DFT results

Calculations on KScSn2O6 (P4/mmm, tetragonal) with DFT (r2SCAN) (remark: doubtful: it includes the strain energy of another functional's geometry) yield an E_f of -2.08 eV atom⁻¹. With hybrid DFT (HSE06), we obtain for Li2AgCl3 (Immm, orthorhombic) (+2.4% (100) biaxial strain) a calculated lowest direct bandgap of 5.100 eV. Calculations on BaAl2SnO6 (R32) (at 2.5 GPa) with DFT-PBE yield a calculated lowest direct bandgap of 0.382 eV. Calculations on franklinite (ZnFe2O4) (ferromagnetically ordered) with PBE+U (remark: doubtful) yield a magnetic moment per atom of 1.43 μB per atom. With LDA (VWN), we obtain for SrZrO3 (R3m, rhombohedral) an electron band mass of 0.66 m_e. Calculations on YMn2Al3 (P6/mmm, hexagonal) with PET-OMat-S (machine-learned potential) yield an elastic constant C44 of 57.62 GPa, a polycrystalline Poisson's ratio ν (Hill average) of 0.270, an aggregate compressional wave velocity VP of 6.170 km s⁻¹, a polycrystalline shear wave velocity of 3.464 km s⁻¹ and a Debye temperature derived from elastic moduli of 443.7 K. With WC, we obtain for Ge2Ga2Se5 (P-3m1, trigonal) a density of states within about 0.2 eV of the Fermi energy of 0.185 states/eV per atom. With SCAN, we obtain for KAlF4 (I-4m2) a hole conductivity effective mass (directional harmonic mean) of 3.511 m_e. Calculations on calcite CaCO3 (R-3c, rhombohedral) (+0.8% (0001) biaxial strain) with PET-OMat-S (machine-learned potential) yield a strain energy per atom of 0.716 meV atom⁻¹ and an avg. in-plane stress (+ = tension) of 1.080 GPa. Calculations on AgAu2N (P4/mmm, tetragonal) (-0.5% (001) biaxial strain) with DFT-PBE yield an avg. in-plane stress (+ = tension) of -1.235 GPa. With DFT-PBEsol, we obtain for Ge3CO8 (C2, monoclinic) (keeping the Si3CO8 lattice) a compression modulus of 46 GPa. Calculations on Hg6SeTe5 (P3m1, trigonal) (+2.4% [1-100]/[0001] shear strain) with DFT-PBEsol yield a mean nearest-neighbour (NN) spacing of 2.779 Å, a minimum first-shell distance around Hg of 2.666 Å and a maximum first-shell Hg–neighbour separation r_max of 2.834 Å. Calculations on SiC (R-3m) with optB88-vdW yield an elastic constant C33 of 481.4 GPa and an elastic constant C44 of 127.6 GPa. With DFT-PBEsol, we obtain for WSe3 (P6/mmm, hexagonal) a compression modulus of 62 GPa. With DFT (r2SCAN), we obtain for ordered Sn0.5Si0.5O2 (Cmmm, orthorhombic) (+2.25% [001]/[010] shear strain) a calculated band gap of 3.01 eV. Experimentally, ZnSnO3 (R3c) has a band gap of 3.4 eV. Calculations on LiNbO3-type ZnSnO3 with DFT-PBE yield a calculated lowest direct bandgap of 1.100 eV. Calculations on K2Li3GaO4 (P21/c, monoclinic) (+0.8% (001) biaxial strain) with PET-OMat-S+D3(BJ) (machine-learned potential) yield a strain energy per atom of 0.571 meV atom⁻¹ and an avg. in-plane stress (+ = tension) of 0.927 GPa. Calculations on Mo5Cr2 (Fmmm, orthorhombic) with DFT (r2SCAN) (remark: doubtful: it includes the strain energy of another functional's geometry) yield an E_f of 0.17 eV atom⁻¹. Calculations on KAgBr2 (P-3m1, trigonal) with DFT-PBEsol yield a lowest q = 0 optical phonon frequency ν_opt (minus sign if imaginary) of 63.50 cm-1. Calculations on In3Li5O4 (C2/m) with DFT-PBE yield a volume of 15.2 Å3/atom. With DFT (LDA), we obtain for Mg3Zn3S5Se (P3m1, trigonal) (remark: doubtful: it includes the strain energy of another functional's geometry) an E_f of -1.15 eV atom⁻¹. With DFT (LDA), we obtain for Bi2TeSe (P3m1) (remark: doubtful: the k-points may have missed a band edge, or a crossing of bands) a calculated band gap of 0.15 eV. With PET-OMat-S (machine-learned potential), we obtain for Ga3As2Sb (C222, orthorhombic) a volume of 25.8 Å3/atom. Experiment gives unstrained CuP2BiSe6 (P-31c) a band gap of 1.2 eV (powder, 295 K, diffuse reflectance). Calculations on CuP2BiSe6 (P-31c, trigonal) (+1.5% [11-20] uniaxial strain) with GLLB-SC yield a calculated band gap of 1.72 eV.